DFT results

[PBE] Sr2TiNbO6 [P4/mmm, no. 123], +1.5% uniaxial strain along [100]: atomic volume = 13 Å3/atom
[PET-OMat-S+D3(BJ) (machine-learned potential)] ordered CdS0.5Se0.5 [P3m1, no. 156]: atomic volume = 27 Å3/atom
[PBE+U] RbK2Mn2F7 [I4/mmm, no. 139]: atomic volume = 17 Å3/atom
[AM05] low cristobalite (SiO2): atomic volume = 13 Å3/atom [experiment: volume = 14.35 Å³/atom (diffraction)]
[r²SCAN] In2GaSb3 [P3m1]: atomic volume = 33 Å3/atom
[PBEsol] Ta2Al3C4 [P63/mmc, no. 194], -2% biaxial strain in the (11-20) plane: atomic volume = 11 Å3/atom
[WC] MgCu2 [I4/mmm, no. 139], +1.5% uniaxial strain along [100]: atomic volume = 14 Å3/atom [experiment: unstrained MgCu2 (Fd-3m): volume = 14.42 Å³/atom (diffraction)]
[r²SCAN] Ga2AlSb3 [P3m1, no. 156]: atomic volume = 29 Å3/atom
[PET-OMAD-S (machine-learned potential)] orthorhombic Ba2LaCu3O7, +2% uniaxial strain along [001]: atomic volume = 14 Å3/atom
[PBE+D3(BJ)] K5AuCSe [R3m, no. 160]: atomic volume = 37 Å3/atom
[PBEsol] Ta2O5 [Cmmm], -1% uniaxial strain along [010]: atomic volume = 14 Å3/atom [experiment: unstrained Ta2O5 (Pmmm): volume = 12.73 Å³/atom (diffraction)]
[PBE+D3(BJ)] WReS2Se2 [P-6m2], -0.8% biaxial strain in the (11-20) plane: atomic volume = 18 Å3/atom
[PBEsol] NaLiTa2O6 [R3, no. 146]: atomic volume = 11 Å3/atom
[PET-OMat-S+D3(BJ) (machine-learned potential)] Sb2Te3 [R-3m, no. 166]: atomic volume = 32 Å3/atom [experiment: volume = 31.97 Å³/atom (302 K, diffraction)]
[PBEsol] ordered GeSe0.5Te0.5 [P4/mmm, no. 123], at 1 GPa: atomic volume = 23 Å3/atom
[WC] zinc-blende BP [F-43m], +1.6% biaxial strain in the (001) plane: atomic volume = 12 Å3/atom [experiment: unstrained BP (F-43m): volume = 11.77 Å³/atom (diffraction)]
[r²SCAN] Co4Hf4Si7 [I4/mmm, no. 139], +3% biaxial strain in the (001) plane: atomic volume = 14 Å3/atom
[PBEsol] TaNbC2 [P4/mmm]: atomic volume = 11 Å3/atom
[PBE] B2 HfOs: atomic volume = 17 Å3/atom [experiment: volume = 16.99 Å³/atom (diffraction)]
[PBEsol] FeCo2Sn3 [Cmmm, no. 65], -1% uniaxial strain along [100]: atomic volume = 17 Å3/atom
[r2SCAN+D3(BJ)] ReSeS [P-3m1]: atomic volume = 19 Å3/atom
[PBE] Ga5N4As [R3m, no. 160]: atomic volume = 14 Å3/atom
[PBEsol] O3-LiCoO2, +4.5% uniaxial strain along [0001]: atomic volume = 8 Å3/atom [experiment: unstrained LiCoO2 (R-3m): volume = 8.04 Å³/atom (298 K, diffraction)]
[PET-OMat-S (machine-learned potential)] HfTi2NiSi4 [Pm, no. 6], -0.75% biaxial strain in the (100) plane: atomic volume = 15 Å3/atom
[Stillinger-Weber (force field)] CdZn2S3 [Imm2], +1% biaxial strain in the (100) plane: atomic volume = 22 Å3/atom
[MACE-MPA-0 (machine-learned potential)] PtPdCo2Si4 [Pm, no. 6], -1% uniaxial strain along [010]: atomic volume = 13 Å3/atom
[PET-OMAD-S (machine-learned potential)] ZrTaSiPb [Pmmm], at 12 GPa: atomic volume = 18 Å3/atom
[MACE-MPA-0 (machine-learned potential)] NaLi2Bi3S6 [C2/m], +1.5% biaxial strain in the (010) plane: atomic volume = 23 Å3/atom
[PBEsol] Pb3HfTi2O9 [Cmmm, no. 65], at 6 GPa: atomic volume = 12 Å3/atom
[PBEsol] HfSnO4 [P-4m2, no. 115]: atomic volume = 11 Å3/atom
[PBE] HoFe2Al9 [P6/mmm, no. 191]: atomic volume = 16 Å3/atom
[SevenNet-0 (machine-learned potential)] SnZn4O5 [R3m, no. 160]: atomic volume = 14 Å3/atom